Calculated properties

wurtzite MnN, (10-11) face by DFT (r2SCAN) (remark: perhaps lowered by a distortion) => specific surface energy 1.30 J m-2
Ta3V6WGe2 in P3m1 by DFT-PBEsol => ρ 11.32 g cm⁻³, signed distance to the hull of all other phases (positive above) 54 meV atom⁻¹, density of states at the Fermi level 1.01 per eV per atom
CdGa2SiP4 in I-42m by DFT (r2SCAN) => bulk modulus 85 GPa
cubic ScHfAu2 in Fm-3m, (331) face by DFT (r2SCAN) => work function 3.61 eV
AgHgZn2 in Cmcm by DFT (r2SCAN) => ρ 10.83 g cm⁻³, atomization energy per atom 1.51 eV per atom, density of states at the Fermi level 0.221 per eV per atom
monoclinic Sc4Ga4Ti7GeNb4Sb4O48 in Cm by Meep, on r2SCAN with the gap of HSE06 => extinction ratio of the wire grid at 193 nm 53.8 dB, wire-grid polarizer transmittance at 193 nm 28 %
ScBeB4 in Cmmm by DFT (r2SCAN) => atomic volume 8.5 Å^3/atom
Sr7Bi2F10 in I4/mmm, (103) surface by DFT (r2SCAN) => specific surface energy 0.58 J m-2
cubic IrGa2 in Fm-3m by r2SCAN+rVV10 => ρ 10.95 g cm⁻³, signed distance to the hull of all other phases (positive above) 92 meV atom⁻¹, atomization energy per atom 4.96 eV per atom, density of states at the Fermi level 0.41 per eV per atom
rhombohedral Ca6FeN5 in R3c by DFT (r2SCAN) => bulk modulus 60 GPa
orthorhombic YNiSi2 in Cmcm by DFT (r2SCAN) => ρ 5.25 g cm⁻³, signed distance to the hull of all other phases (positive above) -30 meV atom⁻¹, atomization energy per atom 5.40 eV per atom, density of states at the Fermi level 0.34 per eV per atom
rhombohedral GaSi2P in R3m by DFT (r2SCAN) => magnetization M 0.00 Bohr magnetons per atom
cubic TlTe3 in Im-3m by r2SCAN+rVV10 => ωp,a 7.23 eV, plasma frequency for light polarized along b 7.23 eV, plasma energy along the c direction 7.23 eV, ħω_p (largest principal component) 7.23 eV
Fe5CoB2 in Pmn21 by DFT (r2SCAN) => magnetization M 1.67 Bohr magnetons per atom
BeAlSiO3N in P21/m, temperature: 300, grain: 20 by Boltzmann equation in PET-MAD, on a structure that the potential relaxed and DFT didn't => coherence fraction κC/κL at room temperature (MLIP, BTE) 0.00 %, 4ph share of the total scattering rate of heat-carrying phonons at room temperature (phonon BTE with an ML potential) 3.0 %, MLIP-BTE mean free path Λ50 at 50% thermal conductivity accumulation at room temperature 101.0 nm, aa component of the lattice thermal conductivity tensor at room temperature (phonon Boltzmann equation, ML interatomic potential) 53.14 W/m-K, lattice thermal conductivity κb at room temperature from BTE calculations with an ML potential 123.44 W/m-K, c-axis κ_lat at room temperature from Boltzmann transport with a machine-learned force field 57.04 W/m-K
rhombohedral Ni3TeO6 in R3 by r2SCANh => E_f -1.36 eV per atom [measured: formation enthalpy = -1265 kJ/mol (powder, 298 K, transpiration vapour pressure)]
Ag2Be6GaAlO10 in P-3m1 by DFT (r2SCAN) => atomic volume 8.6 Å^3/atom
pre-perovskite PbTiO3 in I4/m by r2SCANh (remark: without LO-TO splitting) => highest-frequency Γ mode without LO–TO splitting 857 cm⁻¹ [measured: PbTiO3 (tetragonal, P4mm): highest zone-centre phonon = 794 cm⁻¹ (single crystal, A1(LO3) mode, Raman)]
tetragonal Rh2Zn3 in I4/mmm by phonons alone in r2SCAN, at 300 K => electron mean free path at room temperature 14.0 nm
trigonal PtHf5Zr6S24 in P-31m by HSE06+D3 => theoretical Eg^dir 1.59 eV, ρ 5.27 g cm⁻³, signed distance to the hull of all other phases (positive above) 38 meV atom⁻¹
rhombohedral Mo2O3 in R-3c, temperature: 300, mass of: O, mass: 48.0 by Boltzmann equation in r2SCAN+U, with O's mass set to 48 => average phonon linewidth-to-frequency ratio at room temperature from the r2SCAN+U Boltzmann transport equation with the mass of one element modified 0.51 %, κC/(κP + κC) at room temperature (phonon BTE, r2SCAN+U, mass substitution on one element) 1.16 %, proportion of heat-carrying phonon scattering caused by 4-phonon interactions at room temperature (Peierls-Boltzmann equation, r2SCAN with a Hubbard U correction, one element assigned a different mass) 3.8 %, phonon mean free path at 50% cumulative lattice thermal conductivity at room temperature (BTE, r2SCAN+U, one element's mass changed) 41.7 nm
cubic ZnBe3Se4 in P-43m by Boltzmann equation in r2SCAN => fractional contribution of intermode tunnelling to κph at room temperature from the phonon Boltzmann equation in r2SCAN 0.64 %, κph anisotropy ratio (max/min, 300 K, r2SCAN-BTE) 1.00, lowest directional κL at room temperature (r2SCAN) 28.8 W/m-K, r2SCAN BTE mode-averaged phonon linewidth normalized by frequency at room temperature 0.50 %, average κL at room temperature (BTE, r2SCAN) 28.81 W/m-K
rhombohedral Hf2Ta2CN3 in R-3m by r2SCAN, from the optical spectrum => free-carrier plasma frequency ωp 6.66 eV
monoclinic KLuW2O8 in C2/c by DFT (r2SCAN) => bulk modulus 105 GPa
NdB2C in Pmma by DFT (r2SCAN) (remark: 4f levels left out) => theoretical Eg 0.00 eV
monoclinic ordered AgMg2.5Cd1.5I9 in C2 by hybrid DFT (HSE06) => theoretical Eg 3.43 eV
monoclinic ZrMo2O8 in C2/m by r2SCAN+rVV10 => magnetization M 0.00 Bohr magnetons per atom
monoclinic Al2O3 in C2/m by a learned potential, Reuss's bound at 300 K, on a structure that the potential relaxed and DFT didn't => MLIP-predicted bulk modulus (Reuss average) at room temperature 202.5 GPa [measured: Al2O3 (corundum, R-3c): bulk modulus = 257 GPa (298 K, isothermal, K' fixed at 4)]
rhombohedral Cs4CdGa12Sb6P4 in R-3 by DFT (r2SCAN) => phonon thermal conductivity κph in the direction where it is highest, from the Boltzmann equation with r2SCAN at room temperature 1.45 W/m-K
monoclinic Pt2HfO6 in C2/m by hybrid DFT (HSE06) => theoretical Eg^dir 3.47 eV, ρ 8.85 g cm⁻³
In6S7 in P21/m, temperature: 900, bands: hse06, carriers: holes, doping: 19 by perturbation theory (r2SCAN) => ε_inf specified in the AMSET settings 8.8
NaSnN in R3m by r2SCAN+rVV10 => E_f -0.21 eV per atom